{"formula": "Zn2PbSb", "sg": "Pm", "xc": "MACE-MPA-0 (machine-learned potential)", "remark": "doubtful", "shear modulus (Hill average) [GPa]": 5.21, "Young's modulus (Hill average) [GPa]": 15.10, "Poisson's ratio (Hill average)": 0.448, "longitudinal speed of sound in a polycrystal [km/s]": 2.575, "transverse speed of sound in a polycrystal [km/s]": 0.793, "elastic Debye temperature [K]": 94.55}
{"formula": "Sr2HfSnO6", "sg": "Fm-3m", "case": "at 4.5 gigapascals", "xc": "PBE", "volume [Å³ per atom]": 13.7}
{"formula": "LaAl3C3", "sg": "P63/mmc", "case": "at 6 GPa", "xc": "PBEsol", "lattice constant a [Å]": 3.427, "lattice constant c [Å]": 17.62, "density [g/cm³]": 4.740, "mean distance to the nearest neighbour [Å]": 2.105, "shortest distance from C to its first shell of neighbours [Å]": 1.976, "longest distance from C to its first shell of neighbours [Å]": 2.085}
{"formula": "Al2Ga2P2AsSb", "sg": "Cm", "case": "-0.5% biaxial strain in the (100) plane", "xc": "GFN1-xTB (tight binding)", "volume [Å³ per atom]": 23.0}
{"formula": "Fe3GaC", "sg": "Pm-3m", "case": "nonmagnetic calculation", "xc": "PBEsol", "density of states within about 0.4 eV of the Fermi level [states/eV per atom]": 1.336, "energy relative to the ferromagnetic start [meV per Fe atom]": 45.17}
{"formula": "PrMn3B4O12", "sg": "R32", "xc": "PBE+U", "lattice constant a [Å]": 9.730, "lattice constant c [Å]": 7.856}
{"formula": "tungsten trisulphide (WS3)", "sg": "I4/mcm", "case": "at 3 gigapascals", "xc": "LAK", "density of states within about 0.4 eV of the Fermi level [states/eV per atom]": 0.189}
{"formula": "ordered Sc0.875In0.125N", "sg": "P2/m", "xc": "r²SCANh", "theoretical band gap [eV]": 1.43}
{"formula": "WZ indium(III) phosphide", "xc": "PBEsol", "remark": "doubtful", "mean electronic relative permittivity": 10.93, "expt.": "InP (F-43m): electronic permittivity 9.6 (table mostly at 300 K)"}
{"formula": "Cu", "sg": "Fm-3m", "case": "at 16 GPa", "xc": "MEAM (force field)", "volume [Å³ per atom]": 10.8, "expt.": "Cu (Fm-3m) at ambient pressure: volume 11.83 Å³/atom (diffraction)"}
{"formula": "zinc orthostannate (Zn2SnO4)", "sg": "Pbam", "case": "+1% (001) biaxial strain", "xc": "PBE", "remark": "doubtful", "hole mass (harmonic mean over directions) [m_e]": 5.214}
{"formula": "Si6C4SnGe", "sg": "P1", "xc": "optB88-vdW", "density of states within about 0.4 eV of the Fermi level [states/eV per atom]": 0.198}
{"formula": "GeSi2O6", "sg": "C222", "xc": "r2SCAN", "theoretical band gap [eV]": 5.07}
{"formula": "Ta4Mo2RuCo", "sg": "R-3m", "case": "(0001) plane strained biaxially by +2%, remaining dimensions unchanged", "xc": "MACE-MPA-0 (machine-learned potential)", "energy relative to the unstrained cell [meV/atom]": 23.27, "mean in-plane stress, positive in tension [GPa]": 11.10}
{"formula": "TiPt3Al6", "sg": "Amm2", "case": "at 5 GPa", "xc": "RPBE", "density of states within about 0.2 eV of the Fermi level [states/eV per atom]": 0.455, "spin polarisation near the Fermi level [%]": 2.70, "largest spin moment on one atom [μB]": 0.723}
{"formula": "HgZn3S2Se2", "sg": "Cm", "xc": "Stillinger-Weber (force field)", "lowest optical phonon at the zone centre (negative if imaginary) [cm⁻¹]": 44.98}
{"formula": "BiTaTe4", "sg": "P-6m2", "case": "[11-20] axis strained uniaxially by -1.5%", "xc": "rev-vdW-DF2", "lattice constant c [Å]": 14.74, "density [g/cm³]": 8.368, "mean distance to the nearest neighbour [Å]": 2.974, "shortest distance from Bi to its first shell of neighbours [Å]": 3.134, "longest distance from Bi to its first shell of neighbours [Å]": 3.147, "mean transverse strain [%]": 0.384}
{"formula": "Pb2SbNbO6", "sg": "Amm2", "case": "+1% (010) biaxial strain", "xc": "PBE", "lattice constant a [Å]": 8.079, "lattice constant b [Å]": 6.202, "lattice constant c [Å]": 7.829, "density [g/cm³]": 6.138, "mean distance to the nearest neighbour [Å]": 2.003, "shortest distance from O to its first shell of neighbours [Å]": 1.827}
{"formula": "alpha-germanium monotelluride", "sg": "R3m", "xc": "PBE", "lattice constant a [Å]": 4.224, "lattice constant c [Å]": 10.93, "density [g/cm³]": 5.907, "mean distance to the nearest neighbour [Å]": 2.849, "expt.": "a = 4.19, c = 10.6 Å (rhombohedrally distorted NaCl type), density 6.2 g/cm³ (approximate)"}
{"formula": "Fe3C", "sg": "Pnma", "case": "+1.5% biaxial strain in the (100) plane", "xc": "PBEsol", "volume [Å³ per atom]": 9.2, "expt.": "unstrained Fe3C (Pnma): volume 9.71 Å³/atom (diffraction)"}
{"formula": "Ba2SnTiO6", "sg": "P4/mmm", "xc": "PBEsol", "volume [Å³ per atom]": 13.4}
{"formula": "CuPt-ordered Ga0.5Al0.5As", "sg": "R3m", "case": "+3.6% [0001] uniaxial strain, lateral dimensions fixed", "xc": "PBEsol", "energy relative to the unstrained cell [meV/atom]": 12.37, "uniaxial stress, positive in tension [GPa]": 4.708}
{"formula": "AuInSn3", "sg": "Cc", "case": "+0.5% (100) biaxial strain", "xc": "PET-MAD-S 1.6 (machine-learned potential)", "volume [Å³ per atom]": 25.3}
{"formula": "HfWN", "sg": "Cmmm", "xc": "MACE-MPA-0 (machine-learned potential)", "volume [Å³ per atom]": 14.0}